Compound; Symmetry; Method; Formation energy from the elements [eV per atom]; expt.
Au₂CuTaTe₄; P4̄2m; HSE06; -0.3; -
CdCuSb₅Si₃; P1; r2SCAN+rVV10; 0.1; -
CuPt-ordered AsIn₂P; -; r2SCAN+rVV10; -0.3; -
MgO₄SiZn; Pnma; r2SCAN; -2.6; -
perovskite KCuF3; I4/mcm; r2SCAN; -2.4; -
Y2W3O12; Pbcn; r2SCAN0; -2.8; -
CuO₂Tl₃; P2₁/c; r2SCAN+U; -0.6; -
BeIr₂Ru₂Si₂; Pnma; r2SCAN; -0.6; -
HfZr2N4; C2/m; HSE06; -1.7; -
S₃Sb₄Se₃; P2₁/m; r2SCAN+rVV10; -0.3; -
La2SiP2O2; Ibam; r2SCAN; -2.2; -
Ag₃PSe₄; P4̄3m; HSE06; -0.1; -
Ga₆La₂Zn₃; P6̄2m; r2SCAN; -0.5; -
Ag₄P₁₂Zn; P2₁; r2SCAN; -0.1; -
N₃ScZr₂; P6₃/mmc; r2SCAN+rVV10; -2.0; -
Ca3N2; R-3c; r2SCAN; -0.9; Ca3N2 (Ia-3): formation enthalpy -0.911 eV per atom (by oxide melt drop solution calorimetry)
CSY₂; Fd3̄m; HSE06; -1.4; -
GeHgIn₂P₄; I4̄2m; HSE06; -0.2; -
copper pyrovanadate (Cu₂V₂O₇); P2₁/c; r2SCAN+U; -1.8; -
AsNa₂S₃SbSe; P1; r2SCAN+rVV10; -0.7; -
boron nitride (BN); F4̄3m; HSEsol; -1.4; formation enthalpy -266.1 kJ/mol (cubic (c-BN), 298 K)
Fe₂H₁₂Li₂LuY; P3m1; r2SCAN; -0.5; -
AlFeMgO₄; Imma; r2SCAN+U; -2.7; -
Ba₂Ga₇Zn; P4̄m2; r2SCAN; -0.5; -